{"compound": "tetragonal Cs6O2BrI", "space_group": "P4/mmm, #123", "method": "PBEsol", "mean electron mass [m_e]": 0.32}
{"compound": "α-CsSO2F", "space_group": "Pnma", "system": "-2% biaxial strain in the (001) plane", "method": "PBEsol", "longest distance from F to its first shell of neighbours [Å]": 1.752, "strain normal to the (001) plane [%]": 1.594}
{"compound": "ZnSiN2", "space_group": "P3m1", "system": "at 5 GPa", "method": "PW91", "theoretical smallest direct gap [eV]": 0.982}
{"compound": "rhombohedral CdCuS2", "space_group": "R3m, #160", "method": "PBEsol", "theoretical band gap [eV]": 0.00}
{"compound": "tetragonal Sr2RuSnO6", "space_group": "I4/m, #87", "system": "+2.4% uniaxial strain along [100], other dimensions held", "method": "PBE", "remark": "not the ground state", "theoretical band gap [eV]": 0.00}
{"compound": "monoclinic ordered Ge0.125Si0.875C", "space_group": "Cm, #8", "method": "r2SCAN", "theoretical band gap [eV]": 2.53}
{"compound": "orthorhombic CrMnO4", "space_group": "Cmmm, #65", "system": "-0.75% uniaxial strain along [100]", "observed": "unstrained CrMnO4 (Cmcm): volume = 12.84 Å³/atom (298 K, diffraction)", "method": "PET-OMat-S (machine-learned potential)", "volume [Å³/atom]": 9.8}
{"compound": "TiVO4", "space_group": "I-4m2", "method": "CHGNet 0.3.0 (machine-learned potential)", "volume [Å³/atom]": 11.6}
{"compound": "rhombohedral B2NAs", "space_group": "R3m, #160", "method": "LDA", "volume [Å³/atom]": 9.6}
{"compound": "orthorhombic W3Pt", "space_group": "Cmmm, #65", "system": "at 4.5 GPa", "method": "PET-OMat-S (machine-learned potential)", "volume [Å³/atom]": 15.7}
{"compound": "cubic Ag2O", "observed": "highest zone-centre phonon = 540 cm⁻¹ (powder, 300 K, far-infrared absorption)", "method": "WC", "remark": "without LO-TO splitting", "top optical phonon [cm-1]": 581}
{"compound": "tetragonal MoSiC2", "space_group": "P-4m2, #115", "system": "+3% biaxial strain in the (001) plane", "method": "r2SCAN", "theoretical band gap [eV]": 0.00}